Computed values

compound  space group  functional  remark  result  experiment
SrFeON  I212121  r²SCAN  -  formation energy -1.35 eV per atom  -
monoclinic Cs3CoO5  C2/m, no. 12  r2SCAN+U  -  volumetric mass density 3.98 g/cc; energy above the convex hull of competing phases 74 meV/atom  -
rock-salt KF  -  r2SCAN+U  -  net spin moment 0.00 Bohr magnetons per atom  -
CsHgBrCl2  P4/mbm  HSE  -  theoretical smallest direct gap 2.21 eV  -
monoclinic Mo2Y5LiO12  Cm, no. 8  r2SCAN+U  -  volumetric mass density 5.47 g/cc; energy above the convex hull of competing phases 3 meV/atom  -
orthorhombic TiLiNS  Pmmn, no. 59  r2SCAN+rVV10  -  atomic volume 13.6 Å³/atom  -
LuTiSi  P4/nmm  r²SCAN  -  formation energy -0.73 eV per atom  -
fergusonite-type TaEuO4  -  r²SCAN  -  atomic volume 12.7 Å³/atom  -
tetragonal CrCs3F5  P4/mmm, no. 123  r2SCAN+U  -  formation energy -2.78 eV per atom  -
La5Nb3N10  P4mm  r²SCAN  -  net spin moment 0.00 Bohr magnetons per atom  -
hexagonal NbGaBa2O6  P6_3/mmc, no. 194  r2SCANh  -  atomic volume 13.4 Å³/atom  -
hexagonal ordered Cs0.5Na0.5H  P6_3/mmc, no. 194  r2SCAN+rVV10  -  net spin moment 0.00 Bohr magnetons per atom  -
tetragonal SmSrK2H6  P4/nmm, no. 129  GGA-PBE  -  formation energy -0.40 eV per atom  -
cubic InMnLi2  Fm-3m, no. 225  r²SCAN  -  volumetric mass density 4.58 g/cc; energy above the convex hull of competing phases 115 meV/atom; energy of cohesion 2.35 eV per atom; density of states at the Fermi energy 0.21 per eV per atom  -
triclinic BPO4  P1, no. 1  HSE  -  theoretical bandgap energy 9.29 eV  -
orthorhombic InAgK4Te4  I222, no. 23  r2SCAN+rVV10  -  theoretical bandgap energy 1.86 eV  -
HoN  Fm-3m  GGA-PBE  -  formation energy -1.72 eV per atom  formation enthalpy -356 kJ/mol (rock salt)
TbThN2F  P3m1  r²SCAN  4f moments left out  net spin moment 0.00 Bohr magnetons per atom  -
monoclinic V2Mn3Li2Cl12  C2/m, no. 12  GGA-PBE  -  maximum magnetic moment on an individual atom 4.31 μ_B; saturation magnetization 0.26 T; magnetic energy difference ΔE = E_other − EFM (lowest-energy other order) -39 meV per magnetic atom  -
triclinic Sn2BaS5  P1, no. 1  r2SCAN+rVV10  -  atomic volume 27.6 Å³/atom  Sn2BaS5 (Pccn): volume 25.21 Å³/atom (293 K, diffraction)
Gd(TeO3)F  P21/m  r²SCAN  the magnetic order is undecided  net spin moment 1.17 Bohr magnetons per atom  -
K4(CO3)(O2)  Cm  r²SCAN  -  atomic volume 18.7 Å³/atom  -
monoclinic K2SbI6  P2_1/c, no. 14  r2SCAN+rVV10  -  net spin moment 0.00 Bohr magnetons per atom  -
orthorhombic VNaCl3  Cmcm, no. 63  GGA-PBE  -  atomic volume 25.2 Å³/atom  -
Mg3MnSe4  P-4m2  r2SCAN+rVV10  -  maximum magnetic moment on an individual atom 4.26 μ_B; saturation magnetization 0.00 T; magnetic energy difference ΔE = E_other − EFM (lowest-energy other order) -75 meV per magnetic atom  -
Gd3HCO2  R-3m  r²SCAN  -  atomic volume 14.9 Å³/atom  -
Ce2MgFe2  P4/mbm  r²SCAN  -  maximum magnetic moment on an individual atom 2.58 μ_B; saturation magnetization 0.19 T; magnitude of the spin polarization at the Fermi level 42 %  -
LaMg2RuO6  R-3  r2SCAN+rVV10  -  formation energy -2.53 eV per atom  -
rhombohedral TiUNa2O6  R-3, no. 148  r²SCAN  -  volumetric mass density 5.75 g/cc; energy above the convex hull of competing phases 30 meV/atom; energy of cohesion 5.88 eV per atom  -
hexagonal YCl3  P6_3/m, no. 176  r²SCAN  -  volumetric mass density 3.34 g/cc; energy above the convex hull of competing phases 19 meV/atom; energy of cohesion 4.61 eV per atom  YCl3 (C2/m): density 2.67 g/cm³, cohesive energy 4.64 eV per atom (heats of formation)
Be7Nb2MoN10  Cm  r²SCAN  -  volumetric mass density 4.35 g/cc; energy of cohesion 5.66 eV per atom  -
cubic Mn4GeS8  F-43m, no. 216  GGA-PBEsol  -  net spin moment 0.30 Bohr magnetons per atom  -